Computed values

CrNiGe (space group Cmcm), neutral Ge-on-Cr antisite defect, 24-atom simulation cell, with respect to the elemental phases
functional: HSE
remark: doubtful: it includes the strain energy of another functional's geometry
defect formation enthalpy ΔH$_f$: 2.14 eV

vacancy-ordered double perovskite K$_2$TiCl$_6$(1 1 1) surface, 22.5 Å slab
functional: HISS
ionization potential: 8.25 eV

B1 ScS, Re incorporated on the Sc sublattice, sublattice concentration 1/16
functional: mBEEF
remark: doubtful: it includes the strain energy of another functional's geometry
energy of substitution: 4.96 eV

Ni$_3$Ga$_7$ (space group Im$\bar{3}$m), Pd incorporated on the Ni sublattice, sublattice concentration 1/12
functional: GGA-PBEsol
electronic DOS in a window of about ±0.4 eV centered on the Fermi energy: 0.258 states/eV per atom

LaYSeS(11$\bar{2}$0) surface (space group R3m), 4.0 Å slab
functional: HSE
computed E$_{gap}$: 0.00 eV

TaNb$_4$TiC$_3$ (space group Cm), neutral vacancy on the C sublattice (next to 4 Nb and 2 Ti), 36-atom simulation cell, with respect to the elemental phases
functional: PET-OMat-S (machine-learned potential)
defect formation enthalpy ΔH$_f$: 2.53 eV

Ti$_3$Mo$_2$Pt(1 1 0) surface (space group P4/mmm), 6.7 Å slab
functional: r2SCAN+SOC
electronic DOS in a window of about ±0.2 eV centered on the Fermi energy: 1.155 states/eV per atom

FePd2Ni6 (space group C2/m)
functional: rev-vdW-DF2
electronic DOS in a window of about ±0.2 eV centered on the Fermi energy: 1.158 states/eV per atom
spin polarization near the Fermi level: -70.83 %
maximum site-projected spin moment: 2.903 Bohr magnetons

RuIr$_6$Ni (space group P4/mmm), neutral Ir-on-Ni antisite defect, 32-atom simulation cell, with respect to the elemental phases
functional: PET-OMat-S (machine-learned potential)
defect formation enthalpy ΔH$_f$: -0.20 eV

RbZn$_2$BO$_3$Br$_2$ (space group R32), Ga incorporated on the Zn sublattice, sublattice concentration 1/8
functional: HSE
cell length a: 4.967 Å
c: 30.55 Å
mean distance between the dopant and its 3 nearest neighbours: 1.978 Å
ΔV$_{atom}$/V$_{atom}$: 1.437 %

Ba$_6$IrPt$_2$ (space group R$\bar{3}$), Cu incorporated on the Ir sublattice, sublattice concentration 1/4
functional: HSE
electronic DOS in a window of about ±0.4 eV centered on the Fermi energy: 0.565 states/eV per atom

CrCoNiPt (space group Pmmm)
functional: HSE
remark: doubtful
bulk modulus K: 136 GPa

KTaN$_2$ (space group I$\bar{4}$2d), C incorporated on the N sublattice, sublattice concentration 1/16
functional: HSE
computed largest gap near E$_F$: 1.798 eV
computed highest occupied to lowest unoccupied eigenvalue gap: 1.133 eV
total magnetic moment per cell: 1 Bohr magnetons
maximum site-projected spin moment: 0.304 Bohr magnetons
experiment: undoped KTaN2 (Pbca): band gap 2.5 eV (powder, diffuse reflectance)

MoReS$_4$ (space group Pmmn)
functional: rev-vdW-DF2
computed E$_{gap}$: 0.00 eV

Mg$_5$Rh$_6$Sn (space group C2/m), neutral vacancy on the Rh sublattice (next to 6 Mg and 2 Sn), 36-atom simulation cell, with respect to the elemental phases
functional: HSE
remark: doubtful: it includes the strain energy of another functional's geometry
defect formation enthalpy ΔH$_f$: 1.57 eV

Ca$_2$Pt$_2$GaSn$_3$(0 1 0) surface (space group Cm), 4.4 Å slab
functional: HSE
remark: doubtful: it includes the strain energy of another functional's geometry
surface energy: 0.91 J/m^2